Computed values

In experiments on BiTaO4 (P-1), a = 5.588 Å (neutron powder diffraction, on the paper's own axes). In experiments on BiTaO4 (phase not stated), the density is 9.149 g/cm³ (from XRD lattice parameters). We ran r2SCAN meta-GGA on triclinic bismuth orthotantalate and found that its lattice parameter along the a axis is 5.591 Å, its cell parameter along the b axis is 7.696 Å, its cell length c is 7.799 Å, its calculated density is 9.229 g/cm³, its mean nearest-neighbor separation is 1.998 Å and its average distance from Bi to its 7 nearest neighbors is 2.473 Å.

We ran GGA-PBEsol on ordered SnTeSe0.5S0.5 (Pm, #6) and found that its B_0 is 20 GPa.

We ran GGA-PBEsol on Ir3Pd (R-3m, #166) and found that its calculated density is 20.02 g/cm³, its mean nearest-neighbor separation is 2.691 Å, its lattice parameter along the a axis is 2.718 Å, its cell length c is 26.57 Å and its ⟨d_NN⟩ (Pd site, 12-fold coordination) is 2.732 Å.

When ordered CsNaSe0.5Te0.5 (P4mm, #99) is calculated with HSE06 hybrid DFT, the calculated bandgap is 2.82 eV.

We ran MACE-MPA-0 (machine-learned potential) on Ta2Co2Ir3Rh (Fmmm, #69) and found that its G_H is 164.7 GPa, its Hill Young's modulus E_H is 421.3 GPa, its Poisson's ratio from the Hill-averaged bulk and shear moduli is 0.279, its v_L (polycrystal) is 5.622 km/s, its shear sound speed (polycrystalline) is 3.114 km/s and its Debye temperature derived from elastic moduli is 426.8 K.

We ran GGA-PBEsol on NaAg2ScCl6 (R-3, #148) (remark: doubtful) and found that its orientationally averaged effective hole mass (harmonic average) is 2.009 mₑ.

We ran HSE06 hybrid DFT on ordered In0.25Ga0.75P0.75Sb0.25 (P3m1, #156) and found that its calculated minimum direct band gap is 0.328 eV.

When Ca2GaIO6 (R3, #146) is calculated with SevenNet-0 (machine-learned potential), the elastic stiffness coefficient c44 is 25.23 GPa, the Poisson's ratio from the Hill-averaged bulk and shear moduli is 0.280, the v_L (polycrystal) is 4.743 km/s, the shear sound speed (polycrystalline) is 2.623 km/s and the Debye temperature derived from elastic moduli is 350.2 K.

We ran optB88-vdW on Si4GeC3 (P-43m) (-0.8% biaxial strain in the (001) plane) and found that its calculated bandgap is 0.00 eV.

When YVB4 (P6/mmm, #191) is calculated with GGA-PBEsol, the B_0 is 224 GPa.

When Sr6SSe3Te2 (C2/m, #12) is calculated with PET-OMAD-S+D3(BJ) (machine-learned potential), the formation energy from the elements is -2.03 eV/atom.

When Cd5ZnSeS3Te2 (Cm) (-1% biaxial strain in the (010) plane) is calculated with HSE06 hybrid DFT, the softest optical mode frequency at q = 0 (negative if unstable) is 35.01 cm⁻¹.

We ran MGGAC on Li2TlAlSe2S2 (C2, #5) and found that its calculated minimum direct band gap is 2.206 eV.

We ran HSE06 hybrid DFT on BaScAl (I4/mmm, #139) and found that its G_H is 21.87 GPa, its Hill Young's modulus E_H is 53.13 GPa, its elastic stiffness coefficient c11 is 77.41 GPa, its elastic stiffness coefficient c12 is 5.91 GPa, its elastic stiffness coefficient c13 is 15.46 GPa and its elastic stiffness coefficient c33 is 52.53 GPa.

We ran GGA-PBEsol on GeHfO3 (P2_1/m, #11) and found that its Debye temperature derived from elastic moduli is 363.6 K.

We ran HSE06 hybrid DFT on MgAs2 (I4_122, #98) and found that its calculated bandgap is 1.52 eV.